crystal  symmetry  case  theory  remark  result  observed
HfN  P63/mmc  -  r2SCAN meta-GGA  doubtful  mean Fermi velocity 5.103 10⁵ m/s  -
B19 WIr  Pmma  +0.75% biaxial strain parallel to (001)  PET-OMat-S (machine-learned potential)  -  energy relative to the unstrained cell 3.320 meV/atom; mean in-plane stress, positive in tension 4.691 GPa  -
BN  F-43m  +1% biaxial strain in the (001) plane  GGA-PBEsol  -  density 3.459 g/cm³; mean distance to the nearest neighbour 1.570 Å; shortest distance from B to its first shell of neighbours 1.570 Å; longest distance from B to its first shell of neighbours 1.570 Å; strain normal to the (001) plane -0.463 %  unstrained BN (cubic, F-43m): density 3.5 g/cm³ (298 K)
cubic K3Bi  -  under 1.5 GPa  r2SCAN meta-GGA  doubtful  hole mass (harmonic mean over directions) 0.464 m_e  -
K3Li  Fm-3m  -  SCAN  -  density of states within about 0.4 eV of the Fermi level 0.651 states/eV per atom; energy of mixing from K and Li in the Im-3m structure 92.96 meV/atom  -
zinc blende ZnO  -  uniaxial strain ε = -4.5% along [111]  revPBE  -  volume 12.5 Å³ per atom  unstrained ZnO (P63mc): volume 11.80 Å³/atom (diffraction)
K4I3Cl  Pm-3m  -  GGA-PBEsol  -  bulk modulus 13 GPa  -
CaCu2Si2  I4/mmm  -  GGA-PBEsol  -  resistivity times mean free path, ρλ (along c) 9.551 10⁻¹⁶ Ω m²  -
Nb3Mo  Fm-3m  -  PET-OMAD-S (machine-learned potential)  -  formation energy -0.05 eV per atom  -
HfAl2  P6/mmm  -  PW91  -  mean Fermi velocity 5.792 10⁵ m/s  -
PtSnO2  R-3m  at the lattice parameters of PtCoO2  TPSS  -  density of states within about 0.2 eV of the Fermi level 0.347 states/eV per atom; mean Fermi velocity 4.889 10⁵ m/s  -
TiNiSi  F-43m  under 10 GPa  GGA-PBEsol  -  lowest optical phonon at the zone centre (negative if imaginary) 332.6 cm⁻¹; mean lattice thermal conductivity at 300 K 47.20 W/(m K); mean lattice thermal conductivity at 300 K with a single isotope of each element 53.51 W/(m K)  -